Computed values

r2SCAN gives the Hᵢ defect in tetragonal Zr₂TaC₃ (I4/mmm, #139) (remark: in a cell of 24 atoms) an E_b of one added H atom of -1.18 eV and a lattice volume expansion due to a single hydrogen interstitial of 2.7 Å^3.
HSE06 predicts that triclinic WTe₃O₁₂ (P1̄, #2) has a calculated bandgap energy of 3.5 eV.
r2SCAN predicts that Rb2SiSb2 (Ibam) has an average volume per atom of 40 Å³ per atom.
LDA gives orthorhombic SrPdGa₃ (Cmcm, #63) an incompressibility of 84 GPa.
PBEsol predicts that a (102) slab of tetragonal ScZr₂Sb (P4₂/mmc, #131) has a specific surface energy of 1.4 J m-2.
the study of doping limits (r²SCAN, against HSE06's band edges) gives stannite CuZn₂InS₄ (I4̄2m, #121) an n-type doping limit below the conduction band minimum of 0.436 eV and a p-type pinning energy relative to the VBM of 0.43 eV.
r²SCAN+U gives rhombohedral SrNi₂(AsO₄)₂ (R3̄, #148) a surface oxygen vacancy formation energy of 2.62 eV.
RPBE predicts that a (100) slab of CaFe2O4-type NaTi₂O₄ (slab: large) has a RPBE-calculated hydrogen adsorption energy ΔE_H* of 0.15 eV.
the study of a defect (r²SCAN, against HSE06's band edges) predicts that the Seᵢ defect in LN-type ZnSnO₃ has a ΔH_f of the defect at E_F = E_VBM + E_g/2 in its most favorable growth limit of 2.09 eV and an energy to form the interstitial from its elemental reservoir at a mid-gap Fermi level of 2.09 eV.
r2SCAN gives rhombohedral CuTl₂As (R3m, #160) a density of 8.63 g/cm^3, an E_hull (compound itself excluded from the hull) of -22 meV atom⁻¹, a crystal binding energy relative to isolated atoms of 2.78 eV/atom and a N(E_F) of 0.21 per eV per atom.
r2SCAN predicts that monoclinic AgAuS (P2₁/m, #11) has a calculated minimum vertical gap between the valence and conduction bands of 0.71 eV.
the Bethe-Salpeter equation (on r²SCAN's bands, from HSE06's gap) gives tetragonal ordered Mg₀.₈Hg₀.₂S (I4̄, #82) (gap: HSE06) an optical gap (first bright exciton, based on the HSE06 fundamental gap) of 3.17 eV.
r2SCAN predicts that cubic V₆CrGe (Pm3̄, #200) has a density of 6.78 g/cm^3, an E_hull (compound itself excluded from the hull) of 19 meV atom⁻¹, a crystal binding energy relative to isolated atoms of 4.61 eV/atom and a N(E_F) of 0.51 per eV per atom.
HSE06 predicts that orthorhombic Bi₂O₂(TeO₃) (Aem2, #39) has a calculated minimum vertical gap between the valence and conduction bands of 3.22 eV. When Bi2O2(TeO3) (Aem2) is measured, the band gap is 3.21 eV.
r²SCAN+rVV10 gives orthorhombic Th₂Co₂In (Cmmm, #65) an incompressibility of 105 GPa.
r2SCAN gives orthorhombic TlCdBr₃ (Pnma, #62) a total magnetic moment per atom of 0.0 μB per atom.
r²SCAN+rVV10 gives monoclinic HgSnSbP (Cc, #9) a density of 6.68 g/cm^3, an E_hull (compound itself excluded from the hull) of 66 meV atom⁻¹, a crystal binding energy relative to isolated atoms of 2.60 eV/atom and a N(E_F) of 0.00 per eV per atom.
r2SCAN predicts that tetragonal MgTa₂Pd₉ (I4/mmm, #139) has an average volume per atom of 15 Å³ per atom.
r2SCAN predicts that CaGa10O16 (R3m) has an E_form of -2.1 eV/atom.
r2SCAN gives CaMg3GeN4 (Cm) a total magnetic moment per atom of 0.0 μB per atom.
HSE06 gives LaBi3Te6 (P21/m) an E_form of -0.6 eV/atom.
r2SCAN gives tetragonal NdNi₂Ge₂ (I4/mmm, #139) a density of 8.11 g/cm^3, an E_hull (compound itself excluded from the hull) of -47 meV atom⁻¹ and a N(E_F) of 0.66 per eV per atom.
the study of adsorption in HSE06 (starting from r²SCAN's structures) predicts that a (110) slab of tetragonal GeS₂ (I4̄2d, #122) has an E_ads of CO (HSE06) of -0.13 eV.
HSEsol gives monoclinic Mg₂Ge₃O₈ (C2/m, #12) a total magnetic moment per atom of 0.0 μB per atom.
r2SCAN predicts that a (102̄) slab of monoclinic Ca₇TiIr₁₆O₄₈ (C2/m, #12) has a specific surface energy of 1.0 J m-2.
r2SCAN predicts that a neutral Se vacancy in AgMg2AlSe4 (I-42m) has a change in net spin moment caused by a single vacancy of 0.00 Bohr magnetons.
r²SCAN+rVV10 gives a (100) slab of Heusler Ru₂TaGa a specific surface energy of 3.5 J m-2.
the study of a defect in DD-RSH-CAM (with r²SCAN's lattice and size correction) predicts that interstitial F in beta-CdP2 (P43212) has a donor ionisation energy E_C − E_D calculated with DD-RSH-CAM of 1.34 eV, an acceptor charge transition level (CTL) of the defect above E_V in DD-RSH-CAM of 0.86 eV and a depth of the deepest CTL from the closest band edge (DD-RSH-CAM functional) of 0.86 eV.
r2SCAN gives rhombohedral ScIn₈(AsF₆)₇F₆ (R3̄, #148) a maximum local moment m_max of 0.19 Bohr magnetons, a magnetization of 0.00 T and an energy advantage of parallel spin alignment over the best alternative arrangement of -2 meV per magnetic atom.
r²SCAN+rVV10 predicts that Ag2ZnGeTeS3 (Cm) has an E_form of -0.4 eV/atom.
r2SCAN predicts that tetragonal PrVO₄ (I4₁/amd, #141) has a position of the hole polaron level relative to the valence band edge of 0.91 eV and an E_ST(h⁺) of 0.40 eV.
r²SCAN+rVV10 gives As2Te2Se (R-3m) a total magnetic moment per atom of 0.0 μB per atom.